Cr₂PdTe₄ (C2/m, #12) by PBEsol (remark: not the ground state) -> cell volume per atom 22.6 Å3/atom
WIn₆O₁₂ (R3̄, #148), biaxially strained by +0.8% in the (101̄0) plane by r2SCAN -> cell volume per atom 12.5 Å3/atom; vs measured: unstrained WIn6O12 (R-3): volume = 12.19 Å³/atom (diffraction)
RbKC2O2 (Cmcm), +1.5% uniaxial strain along [010] by HSE06 -> cell volume per atom 18.1 Å3/atom
V₂MgO₄ (I4₁/amd, #141) by PBEsol -> cell volume per atom 10.3 Å3/atom; vs measured: V2MgO4 (Fd-3m): volume = 10.66 Å³/atom (diffraction)